{"compound": "AuAgIn", "space_group": "P4/nmm", "method": "r2SCAN meta-GGA", "E_f [eV atom⁻¹]": -0.1}
{"compound": "tetragonal AgAl₂AsSe₂", "space_group": "I-4m2", "method": "HSE06 hybrid DFT", "E_f [eV atom⁻¹]": -0.7}
{"compound": "orthorhombic BaTl₂Te₄", "space_group": "Cccm", "method": "HSE06 hybrid DFT", "E_f [eV atom⁻¹]": -0.7}
{"compound": "Rb3Al2GaBi3H3", "space_group": "R3", "system": "+2% uniaxial strain along [1-100]", "method": "GW (G0W0 from r²SCAN)", "computed min. direct gap [eV]": 0.887}
{"compound": "In4BP4As", "space_group": "I-4m2", "system": "at 1 GPa", "method": "GFN1-xTB (tight binding)", "V/N [A^3/atom]": 23}
{"compound": "monoclinic InAl₃BiAs₃", "space_group": "Pm", "method": "HSE06 hybrid DFT", "lowest ω_opt(Γ) (< 0 if imaginary) [cm^-1]": 42.30}
{"compound": "hexagonal TaTiCN", "space_group": "P-6m2", "system": "lattice fixed to that of TaWCN", "method": "DFT (PBEsol)", "remark": "doubtful", "intrinsic resistivity at 300 K [uOhm cm]": 85}
{"compound": "hexagonal SiSn", "space_group": "P-6m2", "method": "r2SCAN meta-GGA", "lowest ω_opt(Γ) (< 0 if imaginary) [cm^-1]": 50.84, "average lattice thermal conductivity at 300 K [W m⁻¹ K⁻¹]": 60.08, "lattice contribution to the thermal conductivity normal to the c axis at 300 K [W m⁻¹ K⁻¹]": 65.97, "c-axis κ_lat at 300 K [W m⁻¹ K⁻¹]": 48.29, "average lattice thermal conductivity of the isotopically pure crystal at 300 K [W m⁻¹ K⁻¹]": 70.43}
{"compound": "monoclinic Sc₂O₂IBr", "space_group": "C2/m", "method": "r²SCAN+D3(BJ)", "average bond length from I to its 2 closest atoms [Å]": 2.891, "average bond length from Br to its 2 closest atoms [Å]": 3.062}
{"compound": "rhombohedral CsRbS", "space_group": "R-3m", "method": "DFT (PBEsol)", "remark": "without LO-TO splitting", "maximum zone-center phonon frequency (no LO-TO splitting) [cm^-1]": 171}
{"compound": "rhombohedral InGa₄Al₃As₈", "space_group": "R3m", "method": "PET-OMat-S (machine-learned potential)", "Hill-averaged shear modulus G_H [GPa]": 36.36, "Hill-averaged Young's modulus [GPa]": 90.76, "stiffness matrix element C11 [GPa]": 114.5, "stiffness matrix element C12 [GPa]": 35.52, "stiffness matrix element C13 [GPa]": 29.16, "stiffness matrix element C33 [GPa]": 123.8}
{"compound": "rhombohedral SrSn₂As₂", "space_group": "R-3m", "method": "DFT (PBEsol)", "bulk elastic modulus [GPa]": 48}
{"compound": "orthorhombic Ca₃MgO₄", "space_group": "Cmmm", "system": "uniaxially strained by +1.6% along [001]", "method": "r2SCAN meta-GGA", "ε_s": 20, "experiment": "Ca3MgO4 (alloy, Fm-3m): static permittivity = 10 (film, 15 nm, capacitance-voltage)"}
{"compound": "trigonal BaHfV₂O₈", "space_group": "P-3m1", "system": "(10-10) plane strained biaxially by +2%", "method": "BEEF-vdW", "V/N [A^3/atom]": 18}
{"compound": "tetragonal LaPbO₂Br", "space_group": "I4mm", "system": "(001) plane strained biaxially by +2%", "method": "r²SCANh", "computed band gap [eV]": 3.8}
{"compound": "trigonal B₆AsN₅", "space_group": "P31m", "method": "DFT-LDA", "remark": "doubtful: it includes the strain energy of another functional's geometry", "ΔH_mix relative to BN (P63mc) and BAs (P63mc) [meV/atom]": 418.1}